## indium tin iodide InSnI3 (space group R3c, no. 161)
HSE06 hybrid DFT results
calculated band gap: 1.73 eV

## La2CuZn5 (space group Amm2)
DFT (PBE) results
calculated band gap: 0.00 eV

## zirconium oxide Zr15O2 (space group P-31m, no. 162)
r2SCAN meta-GGA results
calculated band gap: 0.00 eV

## cesium rubidium oxide CsRb3O2 (space group R-3m, no. 166)
HSE06 hybrid DFT results
calculated band gap: 1.51 eV

## YPt2Ga2 intermetallic (space group P4/nmm, no. 129)
r2SCAN meta-GGA results
calculated band gap: 0.00 eV

## argyrodite Li6O(PO4)Cl
HSE06 hybrid DFT results
calculated band gap: 7.29 eV

## Zr2MnFe3 intermetallic (space group Pmna, no. 53)
r2SCAN meta-GGA results
calculated band gap: 0.00 eV

## RbAuCO3 (space group Cmmm)
HSE06+D3 results
calculated band gap: 1.82 eV

## Ba3Al7 (space group Cmcm)
r2SCAN meta-GGA results
calculated band gap: 0.00 eV

## Sn2P2Se6 (space group P21/c, no. 14)
HSE06 hybrid DFT results
calculated band gap: 1.71 eV
expt.: band gap = 1.73 eV (single crystal)

## Ba3GeO (space group Pnma)
DFT (PBE) results
calculated band gap: 0.33 eV
expt.: band gap = 0.58 eV (orthorhombic inverse perovskite, ceramic, 300 K, diffuse reflectance)

## MgGeAs2 (space group I-42d)
HSE06 hybrid DFT results
calculated band gap: 1.50 eV

## calcite-type InBO3 (space group R-3c)
HSE06 hybrid DFT results
calculated band gap: 4.79 eV
expt.: band gap = 5.4 eV (powder)

## BeSO4 (space group Pc, no. 7)
HSE06 hybrid DFT results
calculated band gap: 8.82 eV

## Pb3Cl5F (space group Imm2, no. 44)
HSE06 hybrid DFT results
calculated band gap: 4.29 eV

## calcite LuBO3
DD-r²SCANH with spin-orbit coupling results
calculated band gap: 8.66 eV

## Li7Si2O6(AsO4) (space group Cm, no. 8)
DD-RSH-CAM with spin-orbit coupling results
calculated band gap: 9.37 eV

## K3V5Se10 (space group P1)
DFT (PBE) results
calculated band gap: 0.16 eV

## RbBiO2 (space group R-3m)
r2SCAN meta-GGA results
calculated band gap: 1.08 eV

## sodium palladium oxide Na2PdO2 (space group C2/m, no. 12)
r²SCAN+rVV10 results
calculated band gap: 1.64 eV

## K2HgPdF6 (space group P21/c)
r2SCAN meta-GGA results
calculated band gap: 1.27 eV

## LiBS2O8 (space group P-4)
HSE06 hybrid DFT results
calculated band gap: 8.81 eV

## lanthanum gallium iodide La3GaI4 (space group Immm, no. 71)
HSE06 hybrid DFT results
calculated band gap: 0.00 eV

## chromium fluoride CrF4 (space group Imm2, no. 44)
r²SCAN+U results
calculated band gap: 0.68 eV

## RbAg(CN)3 (space group C222, no. 21)
r2SCAN meta-GGA results
calculated band gap: 2.34 eV

## sodium nickel manganese oxide Na3Ni3MnO8 (space group C2/m, no. 12)
r²SCAN+U results
calculated band gap: 0.45 eV

## Sr4Ag2C6Se5 (space group P321, no. 150)
r²SCAN+rVV10 results
calculated band gap: 0.15 eV

## lithium barium iodide LiBaI3 (space group R-3c, no. 167)
r²SCAN+rVV10 results
calculated band gap: 3.71 eV

## cesium yttrium copper antimonide Cs2YCuSb2 (space group P-4m2, no. 115)
HSE06 hybrid DFT results
calculated band gap: 1.64 eV

## europium copper scandium telluride EuCuScTe3 (space group Cmcm, no. 63)
HSE06 hybrid DFT results
calculated band gap: 0.76 eV

## magnesium zinc sulfide Mg3ZnS4 (space group P-43m, no. 215), start: r²SCAN
GW (G0W0 from r²SCAN) results
calculated band gap: 4.95 eV

## bismuth nickel oxide BiNiO3 (space group R3c, no. 161)
r²SCAN+U results
calculated band gap: 0.22 eV
expt.: BiNiO3 (triclinic distorted perovskite, P-1): band gap = 1.1 eV (powder, soft X-ray emission and absorption)